Crystal, Space group, Case, Method, Result, experimental value
cubic TiV2W, "Fm-3m, no. 225", keeping the V2WMo lattice, PET-OMat-S (machine-learned potential), arithmetic mean of the Voigt and Reuss shear moduli 33.84 GPa; Young's modulus (Voigt–Reuss–Hill average) 95.73 GPa; elastic modulus C11 249.4 GPa; elastic modulus C12 154.9 GPa; elastic modulus C44 27.01 GPa; Poisson's ratio νH in the Hill approximation 0.414, -
tetragonal CePd2Si2, "I4/mmm, no. 139", -, LDA (VWN), calculated VBM–CBM gap 0.00 eV, "band gap 0 eV (a metal, no gap)"